Computed values

GeSi2 (P-3m1, no. 164) (-1.2% biaxial strain in the (0001) plane ({111} of the parent cubic lattice)) was studied in vdW-DF-C09, where its calculated maximum bandgap in the neighbourhood of the Fermi energy equals 0.294 eV and its calculated energy gap between occupied and unoccupied states equals 0.294 eV.

ordered Zr0.5Hf0.5O2 (P-4m2, no. 115) was studied in DFT (PBEsol), where its calculated maximum bandgap in the neighbourhood of the Fermi energy equals 4.224 eV and its calculated energy gap between occupied and unoccupied states equals 4.224 eV.

Within DFT (PBE), the neutral oxygen vacancy in rosiaite-type SrSb2O6 (27-atom supercell) is found to have a calculated maximum bandgap in the neighbourhood of the Fermi energy of 1.473 eV and a calculated energy gap between occupied and unoccupied states of 1.473 eV. Measurements on undoped SrSb2O6 (P-31m) find a band gap of 5.0 eV (powder, optical).

Within revPBE, MnNiTi2O6 (R3) (remark: doubtful) is found to have a calculated maximum bandgap in the neighbourhood of the Fermi energy of 0.471 eV.